First-principles data

Within HSE06@PBE, a neutral vacant P site (site 1 of 2) in MgP<sub>2</sub>Mo<sub>2</sub>O<sub>10</sub> in #1 (calculated in a cell of 30 atoms) is found to have a calculated widest gap in the density of states around E<sub>F</sub> of 2.469 eV, a calculated energy gap between occupied and unoccupied states of 1.061 eV, a net spin magnetisation per cell of 3 Bohr magnetons and a maximum site-projected spin moment of 0.788 Bohr magnetons.

SiO2 in I41/amd was studied in mBJ, where its calculated widest gap in the density of states around E<sub>F</sub> equals 7.457 eV and its calculated energy gap between occupied and unoccupied states equals 7.457 eV. Experiment gives SiO2 (quartz, P3121) a band gap of 9.0 eV (approximate).

HfSiO<sub>4</sub> in #31 was studied in HSE06@PBE, where its calculated widest gap in the density of states around E<sub>F</sub> equals 4.886 eV and its calculated energy gap between occupied and unoccupied states equals 4.886 eV. In experiments on HfSiO4 (amorphous), the band gap is 6.0 eV.

corundum-type In<sub>2</sub>O<sub>3</sub> was studied in PBE, where its calculated widest gap in the density of states around E<sub>F</sub> equals 1.216 eV and its calculated energy gap between occupied and unoccupied states equals 1.216 eV. In the lab, it shows a band gap of 3.0 eV (corundum type, approximate).

A N atom occupying an O lattice site in LaOH in #129 (12.5% N doping) was studied in PBE0 (remark: doubtful), where its calculated widest gap in the density of states around E<sub>F</sub> equals 2.022 eV.

scandium indium nitride (Sc<sub>4</sub>In<sub>3</sub>N<sub>7</sub>) in #12 was studied in HSE06, where its calculated widest gap in the density of states around E<sub>F</sub> equals 1.547 eV and its calculated energy gap between occupied and unoccupied states equals 1.547 eV.

Within r2SCAN, an Er atom occupying an Al lattice site (site 1 of 3) in Al<sub>6</sub>P<sub>2</sub>NAs<sub>3</sub> in #157 (sublattice concentration 1/18) (remark: doubtful) is found to have a calculated widest gap in the density of states around E<sub>F</sub> of 0.794 eV.

Within HSE06, Hf substituting for Zr in Ba2ZrTiO6 in Fm-3m (1 in 4) is found to have a calculated widest gap in the density of states around E<sub>F</sub> of 3.935 eV and a calculated energy gap between occupied and unoccupied states of 3.935 eV. As measured, undoped Ba2ZrTiO6 (alloy, Pm-3m) has a band gap of 3.3 eV (diffuse reflectance).